Calculated properties

Compound & Symmetry & System & Method & Calculated E$_{g}$^dir [eV] & experiment \\
\hline
K2Fe2Br7 & P-1 & - & HSE & 2.10 & - \\
hexagonal LaBr$_{3}$ & - & at the r2SCAN+rVV10 geometry & G0W0 from r²SCAN & 5.56 & band gap = 5.9 eV \\
Ba1 O8 Se1 V2 & Pnma, no. 62 & using the r²SCAN-relaxed structure & G0W0 from HSE06 & 3.84 & band gap = 2.13 eV (powder, UV-vis diffuse reflectance) \\
Cs$_{2}$AgBiCl$_{6}$ double perovskite & Fm$\bar{3}$m, no. 225 & at the r2SCAN+rVV10 geometry & evGW0 & 4.95 & - \\